Simulation summary

Compound; Space group; Case; Functional; Remark; Result; measured
ZrPd2Zn; Pmma; -; DFT (r2SCAN); -; E_form -0.7 eV/atom; -
Rb3SbO2Cl4; P4/mbm; start: HSE06; GW (G0W0 from HSE06); -; calculated VBM–CBM gap 3.9 eV; -
Rb2NiPdF6; Fm-3m; -; r²SCAN+U; -; volume 15 Å³ per atom; -
Li11Mn2Rh4Ir3O20; P-1; -; r²SCAN+U; the magnetic order is undecided; net spin moment 0.1 μB per atom; -
MnPd3Al2; P-3m1; -; DFT (r2SCAN); -; "max. atomic moment 4.12 μB; magnetization 0.00 T; absolute DOS spin polarization at EF 0.0 %; energetic preference for ferromagnetism over the lowest-lying alternative ordering -36.1 meV per magnetic atom"; -
Mn6Ge11O28; P-1; -; r²SCAN+U+rVV10; the magnetic order is undecided; net spin moment 0.2 μB per atom; -
YMn2H4; I41/a; -; DFT (r2SCAN); -; calculated VBM–CBM gap 0.0 eV; -
Fe3VO6; R3; -; r²SCAN+U; -; "max. atomic moment 3.90 μB; magnetization 0.34 T; energetic preference for ferromagnetism over the lowest-lying alternative ordering -212 meV per magnetic atom"; -
Ba2CdH6; P-3m1; -; hybrid DFT (HSE06); -; calculated VBM–CBM gap 2.3 eV; -
MgZnS2; Pna21; -; DFT (r2SCAN); -; E_form -1.3 eV/atom; -
BPO4 (boron phosphate); C2221; -; DFT (r2SCAN); -; volume 10 Å³ per atom; BPO4 (P3121): volume 9.48 Å³/atom (diffraction)
CrFeB; Ima2; -; DFT-PBE; -; volume 9 Å³ per atom; -
copper(I) bromide-IV; -; -; rev-vdW-DF2; -; "calculated density 5.48 g cm⁻³; energy relative to the most stable decomposition products 57 meV/atom"; CuBr (F-43m): density 5.05 g/cm³
Ca3Cu2O4Br2; I4/mmm; -; r²SCAN+rVV10; -; "calculated density 4.54 g cm⁻³; energy relative to the most stable decomposition products -5 meV/atom; E_coh per atom 4.81 eV/atom"; -
LiAlSi2O6; P1; -; DFT (r2SCAN); -; net spin moment 0.0 μB per atom; -
Cu2ZnCl4; I-42m; -; DD-r²SCANH with spin-orbit coupling; -; calculated VBM–CBM gap 4.3 eV; -
BaZnO2 (barium zincate); I-42d; -; HSEsol; -; "calculated smallest direct band-gap energy Eg,dir 4.01 eV; calculated density 6.38 g cm⁻³; energy relative to the most stable decomposition products 95 meV/atom"; -
LiCa2Ga; Fm-3m; -; DFT (r2SCAN); -; "calculated density 2.49 g cm⁻³; energy relative to the most stable decomposition products -3 meV/atom; E_coh per atom 2.45 eV/atom; DOS at EF 0.55 per eV per atom"; -
Zr2BeB3; Pmma; spin-paired calculation; DFT (r2SCAN); -; E_form -0.8 eV/atom; -
LiVO3 (lithium metavanadate); C2/c; -; r²SCAN+rVV10; -; E_form -2.5 eV/atom; -
Li3B13N14; Pc; -; r²SCANh; -; calculated VBM–CBM gap 3.8 eV; -
TaXeF7; P1; anion: F; r²SCAN+D4; -; hydrolysis reaction energy ΔE for HF generation -1.17 eV per H₂O; -
KPt2Zn2; P-3m1; -; DFT (r2SCAN); -; volume 23 Å³ per atom; -
CsAlGe3O8; P-1; -; r²SCAN+rVV10; -; E_form -2.2 eV/atom; -
NaLi3Pt2Bi2; Pmm2; -; DFT (r2SCAN); -; net spin moment 0.0 μB per atom; -
maricite sodium iron phosphate; -; -; r²SCAN+U; -; "calculated density 3.72 g cm⁻³; energy relative to the most stable decomposition products -38 meV/atom"; density 3.66 g/cm³ (maricite)
NaLiCO3 (lithium sodium carbonate); P-62m; -; DD-r²SCANH; -; calculated VBM–CBM gap 9.2 eV; -
Li10Tl5Bi3Sb2; R-3m; -; DFT-PBE; -; volume 23 Å³ per atom; -
Lu2MnS4; Fd-3m; -; DFT (r2SCAN); -; "calculated density 5.47 g cm⁻³; energy relative to the most stable decomposition products -5 meV/atom; E_coh per atom 5.37 eV/atom"; density 5.44 g/cm³ (spinel)
CsRbF2; P4/mmm; -; r²SCAN+rVV10; -; net spin moment 0.0 μB per atom; -
Na2ZnSiS4; Pc; -; hybrid DFT (HSE06); -; calculated VBM–CBM gap 4.3 eV; -
dehydroxylated pyrophyllite (Al2Si4O11); -; -; r²SCAN+rVV10; -; incompressibility 57 GPa; -